DFT results

K3RbCs2TeS2Se3 in P1 by DFT-HSE06 -> highest Γ-point phonon frequency of the simulation cell 377.9 cm-1, energy relative to the composition-weighted average of Rb3K3TeS2Se3 and Cs3K3TeS2Se3 in their R3 forms 1.665 meV per atom
PtNiSi4 in P4/mmm by DFT-PBEsol -> volume 14.5 Å³ per atom
Li2PbS3 in Imm2 by DFT (LDA) -> conduction-band effective mass 0.33 m₀
CuKS in Cmcm by DFT-PBEsol -> static εr 6.0
Cu3Au-type Pt3Hf by DFT-HSE06 -> volume 15.9 Å³ per atom [measured: Pt3Hf (P63/mmc): volume = 15.83 Å³/atom (diffraction)]
Ga2SbB2P5 in Cm by r2SCANh+SOC (remark: doubtful) -> calculated Eg 0.98 eV
BaCaAuAs in F-43m by DFT-PBEsol -> formation energy from the elements -0.91 eV atom⁻¹
LaCa2Se3 in Immm by r2SCAN+SOC -> mean density of states in a window of roughly ±0.2 eV centred on EF 0.349 states/eV per atom
ZnCu2Ni in Fm-3m by mBEEF -> volume 11.6 Å³ per atom [measured: ZnCu2Ni (P4/mmm): volume = 12.01 Å³/atom (diffraction)]
AlGaIn2Sb4 in Cm by DFT-r2SCAN (remark: without LO-TO splitting) -> highest-frequency Γ mode without LO–TO splitting 305 cm-1
NiPt2Ru3 in P4/mmm, +0.75% (100) biaxial strain by DFT-r2SCAN -> lowest zone-centre optic mode frequency (negative when imaginary) 85.16 cm-1
rhombohedral potassium niobate, +0.8% (11-20) biaxial strain by DFT-r2SCAN -> elastic strain energy 1.056 meV per atom, average in-plane normal stress (+ tensile, − compressive) 1.917 GPa
Pb4Sn2SeSTe4 in Cm by PET-OMat-S (machine-learned potential) -> bulk modulus B 26 GPa
VAlGaInAs4 in Pm by SevenNet-0 (machine-learned potential) -> lowest zone-centre optic mode frequency (negative when imaginary) 41.48 cm-1
Bi4S4I3Cl in Cm, using the Bi4Se4I3Cl cell parameters by rVV10 (remark: without LO-TO splitting) -> highest-frequency Γ mode without LO–TO splitting 224 cm-1
MgO in Fm-3m, +1.5% shear strain between [001] and [110] by DSH -> calculated Eg 8.41 eV [measured: unstrained MgO (Fm-3m): band gap = 7.6 eV]
Ag3Pt in Pm-3m, -1% (111) biaxial strain by EAM (force field) -> lowest zone-centre optic mode frequency (negative when imaginary) 103.5 cm-1
MoSTe in R3m, +2% biaxial strain in (0001), no Poisson relaxation by vdW-DF-C09 -> calculated Eg 0.30 eV
BI3 in P63/m, at 6 GPa by PET-OMat-S+D3(BJ) (machine-learned potential) -> lowest zone-centre optic mode frequency (negative when imaginary) 35.86 cm-1
CsK2InCl6 in R3, +2% biaxial strain in the (0001) plane, other dimensions held by DFT-PBEsol -> lowest zone-centre optic mode frequency (negative when imaginary) 39.31 cm-1, one-third of the trace of the high-frequency dielectric tensor 2.510, zero-frequency electronic refractive index (directional average) 1.584, birefringence n∥ − n⊥ relative to the optic axis -0.008
TlPtTiLi in F-43m by mBJ -> conduction-band effective mass 2.68 m₀
TaO in P4/nmm by DFT-r2SCAN -> volume 11.5 Å³ per atom [measured: TaO (Fm-3m): volume = 10.81 Å³/atom (diffraction)]
MoCo5 in P-62m by AM05 -> mean density of states in a window of roughly ±0.2 eV centred on EF 1.194 states/eV per atom, near-EF spin polarization -18.45 %, largest atomic spin magnetic moment 0.882 μB
Zr4N3 in Cmmm by DFT-PBEsol -> volume 13.5 Å³ per atom